Simulation summary

| compound | space group | expt. | method | result |
|---|---|---|---|---|
| CdI2-type Zn(OH)2 | - | density 4 g/cm³ (CdI2 type (C6), high-pressure form, powder, synthesised above 120 kbar at 400 C) | rev-vdW-DF2 | crystallographic density D_x 4.03 g/cm3; formation energy with respect to competing phases 52 meV atom⁻¹ |
| monoclinic Li5Ni2CrO4F4 | C2/m | - | r²SCAN+U | net magnetic moment μ 0.00 μB per atom |
| BaAl5 | P6/mmm | - | linear response in PBEsol | electron-phonon coupling constant λ 0.47 |
| rhombohedral KScS2 | R-3m | - | r²SCAN, of the electrons alone, at long wavelengths | linear birefringence 0.365 |
| tetragonal NaAcBi2Te | P4/nmm | - | the learned potential PET-MAD, at its own relaxed structure and not DFT's | MLIP-relaxed volume 32.85 A^3/atom; MLFF-predicted E_form after MLFF relaxation -0.970 eV/atom; MLIP energy above competing phases (MLIP-relaxed structures) 30 meV atom⁻¹ |
| rhombohedral NaZrReH6 | R3m | - | r²SCAN | net magnetic moment μ 0.00 μB per atom |
| tetragonal NbRh | P4/mmm | - | PBEsol | electrical resistivity of a square nanowire 8 nm wide at 300 K 17.8 uOhm cm |
| hexagonal Zr3O | P6322 | Zr3O (R-3c): volume 17.83 Å³/atom (diffraction) | r²SCAN+rVV10 | atomic volume 17.8 A^3/atom |
| BaTaOsP2 | I-4m2 | - | r²SCAN | E_form -0.83 eV/atom |
| rhombohedral YScCl6 | R3 | - | r²SCAN+rVV10 | E_form -2.59 eV/atom |
| 2H-TaS2 | P63/mmc | - | r²SCAN, for the best-conducting or the mean polarisation | energy of the first plasmon for the polarisation of highest conductivity or averaged over polarisations 1.16 eV |
| rhombohedral Ba2PI | R-3m | - | r²SCAN | E_form -1.71 eV/atom |
| ScAl2O3N | R3m | - | r²SCAN | atomic volume 10.4 A^3/atom |
| monoclinic KBiO2 | C2/c | - | r²SCAN+rVV10 | crystallographic density D_x 6.31 g/cm3; formation energy with respect to competing phases -58 meV atom⁻¹; E_coh 3.84 eV/atom |
| orthorhombic CsSrPSe2S2 | Pnma | - | r²SCAN+rVV10 | calculated VBM–CBM gap 2.54 eV |
| β-Y2Si2O7 | C2/m | - | r²SCAN | optical permittivity ε_opt 3.06; wavenumber of the lowest optical phonon at the Γ point 111 cm-1; highest Γ-point phonon frequency including LO–TO splitting 1146 cm-1 |
| Ti2O3 | C2/m | Ti2O3 (β, R-3c): formation enthalpy -1520.9 kJ/mol, or -3.1526 eV/atom (298 K) | r²SCAN+rVV10 | E_form -3.19 eV/atom |
| ThBiAs | P4/nmm | - | r²SCAN+rVV10 | E_form -1.05 eV/atom |
| SrPd2Ge2 | I4/mmm | - | r²SCAN | room-temperature resistivity 30.5 uOhm cm |
| Sc3O3(BO3) | P63/m | - | r²SCAN | net magnetic moment μ 0.00 μB per atom |
| tetragonal YPSe | P4/nmm | - | r²SCAN | net magnetic moment μ 0.00 μB per atom |
| orthorhombic BaPdPbBi | Cmcm | - | PBEsol | logarithmic average phonon frequency ω_log 5.6 meV; London magnetic penetration depth of the defect-free crystal 76 nm; ξ_0 (clean limit) 239 nm; superconducting gap variation over the Fermi surface 31 %; λ × mean-squared phonon energy 40 meV² |
| K4H3Cl | Pm-3m | - | rev-vdW-DF2 | calculated VBM–CBM gap 3.34 eV |
| hexagonal ordered Zn2Ga0.5Al0.5 | P63/mmc | - | PBEsol | crystallographic density D_x 6.54 g/cm3; DOS(E_F) 0.35 per eV per atom |
| monoclinic Li3H(OH)2 | P21/m | - | r²SCAN+D4 | atomic volume 9.6 A^3/atom |
| hexagonal Ba3GeN3H | P-6m2 | - | HSE06 | net magnetic moment μ 0.00 μB per atom |
| La3NS3 | Pnma | - | DD-r²SCANH with spin-orbit coupling | calculated VBM–CBM gap 2.50 eV |
| cubic SrAgAu4 | F-43m | - | r²SCAN | atomic volume 20.6 A^3/atom |
| rhombohedral Lu2ZrS | R-3m | - | r²SCAN | net magnetic moment μ 0.00 μB per atom |
| trigonal Y2O2S | - | - | r²SCAN | optical permittivity ε_opt 4.72; wavenumber of the lowest optical phonon at the Γ point 141 cm-1; highest Γ-point phonon frequency including LO–TO splitting 570 cm-1 |
| PtCdSn | F-43m | - | PBE | net magnetic moment μ 0.00 μB per atom |
| orthorhombic Ba4Sb2O | Cmcm | - | r²SCAN | crystallographic density D_x 5.25 g/cm3; formation energy with respect to competing phases -56 meV atom⁻¹; E_coh 4.08 eV/atom |